Simulation summary

Crystal  Symmetry  Case  Method  Remark  Highest zone-center phonon frequency [cm⁻¹]  measured
SrCa3Zn2  P4mm  -  PET-MAD-S 1.6 (machine-learned potential)  without LO-TO splitting  167  -
TaNb3W2C3  P3m1  -  PBEsol  without LO-TO splitting  666  -
HgZnSeS  Cc  -  MACE-MPA-0 (machine-learned potential)  without LO-TO splitting  269  -
Hf6PtAl2  P-62m  at a pressure of 2 GPa  PET-MAD-S 1.6 (machine-learned potential)  without LO-TO splitting  316  -
LaYRhPd  Amm2  -  PET-OMat-S (machine-learned potential)  without LO-TO splitting  155  -
Cs3Au3P2  R-3m  +1.5% uniaxial strain along [11-20]  HSE06  without LO-TO splitting  300  -
Cu5Ge  R32  biaxially strained by +2.4% in the (0001) plane  SevenNet-0 (machine-learned potential)  without LO-TO splitting  234  -
VNbMo4  P-3m1  -  PBEsol  without LO-TO splitting  288  -
Na2ThPbSeS3  Pm  -  r²SCAN  without LO-TO splitting  276  -
Cs4Pt2S2TeSe  Cm  -  r²SCAN  without LO-TO splitting  304  -
orthorhombic Ag3Sn  -  under uniaxial strain of -1.5% in the [010] direction  PBEsol  without LO-TO splitting  162  -
infinite-layer SrCuO2  P4/mmm  -  HSEsol  without LO-TO splitting  537  SrCuO2 (Cmcm): highest zone-centre phonon 580 cm⁻¹ (single crystal, polarized far-infrared reflectivity fit)